We ran r²SCAN on the (20-1) face of monoclinic Nb5 O15 Sr4 (space group C2/m) and found that its specific surface energy is 1.32 J/m2.
When monoclinic Al1 Cu3 La1 O12 Tc3 (space group P2/c) is calculated with r²SCAN+U, the magnetic moment is 0.00 μ_B/atom.
We ran r²SCAN on the (10-11) face of hexagonal Fe1 Ru1 (space group P63/mmc) and found that its specific surface energy is 2.40 J/m2.
When LaSi (space group Cmcm) is calculated with the learned potential PET-MAD, at its own relaxed structure and not DFT's, the volume after relaxation with a machine learning potential is 25.49 Å³/atom, the formation energy from a machine learning potential at its own optimized geometries is -0.801 eV/atom and the machine-learned force field energy above the hull of competing phases at MLFF-optimised geometries is 13 meV per atom. In experiments on LaSi (Pnma), the volume is 25.16 Å³/atom (diffraction) and the formation enthalpy is -130 kJ/mol (298 K).
When CoSbO3 (space group Pc) is calculated with r²SCAN+U+rVV10, the maximum on-site magnetic moment is 2.59 μ_B, the magnetic polarization J is 0.00 T and the FM stabilisation energy against the most favourable competing order is -11 meV per magnetic atom.
We ran r²SCAN+rVV10 on orthorhombic Br1 F3 (space group Cmc21) and found that its formation energy from the elements is -0.96 eV/atom.
We ran r²SCAN+rVV10 on Nb4Fe4CoSb4 (space group P-43m) and found that its maximum on-site magnetic moment is 1.53 μ_B, its magnetic polarization J is 0.15 T, its magnitude of the spin polarisation P at the Fermi energy is 62 % and its FM stabilisation energy against the most favourable competing order is 16 meV per magnetic atom.
When Gd3O4 (space group C2/m) is calculated with r²SCAN, the formation energy from the elements is -3.50 eV/atom.
When triclinic Bi2 Ga1 Sn1 Te6 (space group P-1) is calculated with r²SCAN+rVV10, the formation energy from the elements is -0.26 eV/atom.
We ran r²SCAN on monoclinic Ga2 Hf1 O3 (space group P21/c) and found that its theoretical density is 7.37 g/cm³, its energy above the convex hull of competing phases is 42 meV per atom, its cohesion energy is 5.88 eV/atom and its electronic density of states at the Fermi level N(E_F) is 0.05 per eV per atom.
We ran r²SCAN+rVV10 on tetragonal In1 K1 Te2 (space group I4/mcm) and found that its formation energy from the elements is -0.88 eV/atom.
We ran r²SCAN+DMFT at 600 K with J = 1.05 eV on cubic perovskite SrCoO3 (space group Pm-3m) (j: 1.05, double counting: following, bands: r2scan, kelvin: 600) and found that its smaller of the magnetic-ion shares of the valence and conduction band edge states in DMFT, taken as 0 when no gap exists or a wide band sets it is 0.00 %.
When tetragonal O6 Rb1 U2 (space group P4mm) is calculated with r²SCAN, the calculated smallest direct band-gap energy E_g,dir is 0.53 eV.
When AlB2-type CrB2 is calculated with GGA-PBEsol, the magnetic moment is 0.00 μ_B/atom.
When monoclinic Ir2 O7 Ru1 (space group Cc) is calculated with r²SCAN+rVV10, the maximum on-site magnetic moment is 0.80 μ_B, the magnetic polarization J is 0.00 T, the magnitude of the spin polarisation P at the Fermi energy is 0.00 % and the FM stabilisation energy against the most favourable competing order is -49 meV per magnetic atom.
We ran r²SCAN on the (11-24) surface of BaZnGe (space group P63/mmc) and found that its workfunction is 2.98 eV.
We ran r²SCAN+rVV10 on the (110) face of orthorhombic Cs2 Mg1 Te2 (space group Ibam) and found that its specific surface energy is 0.23 J/m2.
When WMnIr2 (space group Pmm2) is calculated with r²SCAN, the bulk modulus is 275 GPa.
When the (021) face of cyclododecasulfur (S) is calculated with r²SCAN+D4, the specific surface energy is 0.12 J/m2.
We ran r²SCAN on FeB-type MnB (space group Pnma) and found that its maximum on-site magnetic moment is 2.15 μ_B, its magnetic polarization J is 1.46 T, its magnitude of the spin polarisation P at the Fermi energy is 28 % and its FM stabilisation energy against the most favourable competing order is 114 meV per magnetic atom. In the lab, it shows a saturation moment per atom of 0.96 μB (extrapolated to 0 K).
We ran r²SCAN on the (100) face of orthorhombic C2 Cr1 Y2 (space group Pnma) and found that its workfunction is 3.31 eV.
We ran r²SCAN+DMFT at 600 K with a fixed double counting, paramagnetic on cubic Co1 In2 Rh1 (space group Fm-3m) (double counting: fixed, bands: r2scan, kelvin: 600) and found that its E_g (DMFT, paramagnetic) is 0.0 eV, its largest persistent on-site moment along one axis in the paramagnetic DMFT solution is 0.59 μ_B and its largest equal-time local moment ⟨m_z²⟩^(1/2) from dynamical mean-field theory (DMFT) is 1.48 μ_B.
We ran r²SCAN on the (210) face of cubic Ni4N and found that its specific surface energy is 1.93 J/m2.
We ran r²SCAN on trigonal La5 Rh3 Se2 (space group P-3m1) and found that its formation energy from the elements is -1.35 eV/atom.